When TlSnI3 in R3c is calculated with r2SCAN, the ΔE<sub>f</sub> is -0.60 eV per atom. We ran PBE on lanthanum iridium aluminum silicide (LaIrAl<sub>4</sub>Si<sub>2</sub>) in P4/mmm and found that its net magnetization is 0.00 Bohr magnetons per atom. We ran r2SCAN+rVV10 on LaHI<sub>2</sub> in P6<sub>3</sub>/mmc and found that its ΔE<sub>f</sub> is -1.51 eV per atom. We ran r2SCAN on MgFe2Ni6Ge4 in P6/mmm and found that its net magnetization is 0.00 Bohr magnetons per atom. When Tl2BaHgI6 in P21/m is calculated with r2SCAN+rVV10, the net magnetization is 0.00 Bohr magnetons per atom. When Li<sub>2</sub>MgSiO<sub>4</sub> in I-42m is calculated with r2SCAN, the cell volume per atom is 10.1 Å³/atom. Experimentally, Li2MgSiO4 (P21/c) has a volume of 10.51 Å³/atom (diffraction). When LiPd intermetallic in Fd-3m is calculated with PBE, the net magnetization is 0.00 Bohr magnetons per atom. When Li<sub>7</sub>N<sub>2</sub>Cl in P-3m1 is calculated with r2SCANh, the computed energy band gap is 2.62 eV. When Cs2RuCl7 in Fm-3m is calculated with r2SCAN+rVV10 (remark: the magnetic order is undecided), the net magnetization is 0.30 Bohr magnetons per atom. When Ba2GdTaO6 in I4/m is calculated with r2SCAN, the cell volume per atom is 15.4 Å³/atom. When nickel oxide (Ni<sub>8</sub>O<sub>9</sub>) in Immm is calculated with r2SCAN+U (remark: the magnetic order is undecided), the highest magnetic moment on any atom is 1.64 μB, the μ_0M_s is 0.05 T, the absolute DOS spin polarization at E<sub>F</sub> is 45 % and the E(lowest non-FM order) − E(FM) is -24 meV per magnetic atom. When vanadium iodide (VI<sub>2</sub>) in Fd-3m is calculated with r2SCAN, the mass density is 5.04 g/cm³ and the atomization energy per atom is 3.26 eV per atom. Experiment gives VI2 (P-3m1) a density of 5 g/cm³ (273 K) and a cohesive energy of 3.4 eV per atom (heats of formation).